Computed values

Task: estimate the DFT-PBEsol result for Ge₇S₂Se₂Te₃ [Cm].
Answer: length of lattice vector a 7.137 Å, cell length b 3.995 Å and c 22.79 Å

Task: estimate the DFT (r2SCAN) result for the La_{Sr} defect in Zn₂Ca₂Sr [C2/m] (1 of 5 replaced).
Answer: length of lattice vector a 4.434 Å, cell length b 16.20 Å, c 4.346 Å, mean dopant-site bond length (CN = 2) 3.264 Å and relative variation of the volume per atom -1.909 %

Q: What does DFT (r2SCAN) give for the Si_{Sb} defect in Zr₅GeSb₃ [P6₃/mcm] (1 of 12 replaced)?
A: The length of lattice vector a is 8.630 Å, the c is 5.851 Å, the mean dopant-site bond length (CN = 13) is 3.152 Å and the relative variation of the volume per atom is -1.016 %.

Q: What does DFT (r2SCAN) give for the O_{N} defect (site 3 of 4) in Zr₂Hf₅C₃N₄ [Cm] (1 of 12 replaced)?
A: The length of lattice vector a is 5.631 Å, the cell length b is 3.252 Å, the c is 18.67 Å, the mean dopant-site bond length (CN = 6) is 2.387 Å and the relative variation of the volume per atom is 0.121 %.

Q: What does DFT (r2SCAN) give for Ga substituting for Al (next to 9 Al and 3 Zn) in Ag3Zn2Al6 [R-3m] (1 in 24)?
A: The length of lattice vector a is 2.894 Å, the c is 73.02 Å, the mean dopant-site bond length (CN = 12) is 2.833 Å and the relative variation of the volume per atom is 0.063 %.

Q: What does r²SCAN+D3(BJ) give for TiSTe [R-3m]?
A: The length of lattice vector a is 3.580 Å, the c is 38.08 Å, the density is 4.892 g/cc, the average nearest-neighbor distance is 2.526 Å and the mean interlayer distance is 6.346 Å.

Task: estimate the DFT (r2SCAN) result for Ir₅Sc₂B₂Si [P4/mbm].
Answer: length of lattice vector a 9.190 Å and c 3.106 Å
As measured, Ir5Sc2B2Si (P4/mbm) has a = 9.227, c = 3.069 Å (X-ray diffraction).

Task: estimate the DFT (r2SCAN) result for Cd substituting for Zn (site 2 of 3) in α-Zn3P2 [P42/nmc] (1 in 24).
Answer: length of lattice vector a 8.074 Å, c 11.37 Å, mean dopant-site bond length (CN = 4) 2.597 Å and relative variation of the volume per atom 1.386 %

Task: estimate the DFT (r2SCAN) result for Rh₃Nb₁₃ [Amm2].
Answer: length of lattice vector a 6.553 Å, cell length b 9.188 Å and c 9.121 Å

Task: estimate the DFT (r2SCAN) result for the Ta_{Ti} defect in IrTiGe [P6₃/mmc] (1 of 12 replaced).
Answer: length of lattice vector a 4.339 Å, c 5.474 Å, mean dopant-site bond length (CN = 14) 2.847 Å and relative variation of the volume per atom 0.408 %

Task: estimate the DFT (r2SCAN) result for Mo substituting for Mn in MnFeAs [F-43m] (1 in 8) (remark: doubtful).
Answer: length of lattice vector a 5.579 Å, mean dopant-site bond length (CN = 4) 2.396 Å and relative variation of the volume per atom -0.458 %

Task: estimate the r²SCAN+D3(BJ) result for W2SnS4Se2 [Cm].
Answer: length of lattice vector a 17.88 Å, cell length b 3.330 Å, c 6.539 Å, density 6.928 g/cc, average nearest-neighbor distance 2.461 Å and cell angle beta (conventional cell) 108.0 degrees